Computed values

Within HSE06, MnNi5 in P-62m, no. 189 (-0.75% biaxial strain in the (0001) plane) is found to have a magnetization M of 1.32 μB/atom. Mg2La2Pt3 in R-3m, no. 166 was studied in PBEsol, where its volume equals 22.3 Å^3/atom. Within LDA, V4CoNi3Si4 in Pmm2, no. 25 (at 8 GPa) is found to have a computed electronic band gap of 0.00 eV. SnSSe in Ima2, no. 46 (Ima2 order with 57% unlike pairs) was studied in LDA, where its ΔE relative to the Ima2 ordered structure (71% unlike pairs) equals -1.624 meV/atom. Within PBEsol+D3, ZnAsP in I212121, no. 24 is found to have a directional harmonic mean hole mass ⟨1/m_h*⟩⁻¹ of 0.209 m0. Within rVV10, Mn4Co3Ni in I4/mmm is found to have a bulk elastic modulus of 183 GPa. RbLi2BrCl2 in Immm (-0.8% uniaxial strain along [010]) was studied in HSE06, where its computed lowest direct bandgap equals 6.147 eV. Within HSE06, AlPd6Te in P4/mmm (on the lattice of ScPd6Te) is found to have a mean density of states in a window of roughly ±0.2 eV centred on E_F of 0.299 states/eV per atom, a Voigt–Reuss–Hill shear modulus of 37.48 GPa, a Hill Young's modulus E_H of 102.4 GPa, an elastic stiffness c11 of 171.0 GPa, an elastic stiffness c12 of 111.9 GPa and an elastic stiffness c13 of 103.5 GPa. TbCuAs2 in P4/nmm, no. 129 (+1.5% biaxial strain in the (001) plane) was studied in PBEsol, where its volume equals 18.2 Å^3/atom. In experiments on unstrained TbCuAs2 (P4/nmm), the volume is 18.83 Å³/atom (293 K, diffraction). Within MACE-MPA-0 (machine-learned potential), Ti2Ta2Nb2C3 in C2/m, no. 12 (remark: without LO-TO splitting) is found to have a highest Γ-point phonon frequency of 607 cm⁻¹. GdY2Ag3In3 in Amm2, no. 38 (+1% biaxial strain in the (001) plane, other dimensions held) was studied in r2SCAN, where its mean density of states in a window of roughly ±0.2 eV centred on E_F equals 0.418 states/eV per atom, its spin polarisation of the electronic states near the Fermi level equals -7.72 % and its maximum local spin moment equals 6.872 μ_B. Within HSE12+SOC, ordered W1.5Mo1.5Ni in P4mm, no. 99 (+3% shear strain between [001] and [110]) is found to have a mean density of states in a window of roughly ±0.2 eV centred on E_F of 0.545 states/eV per atom.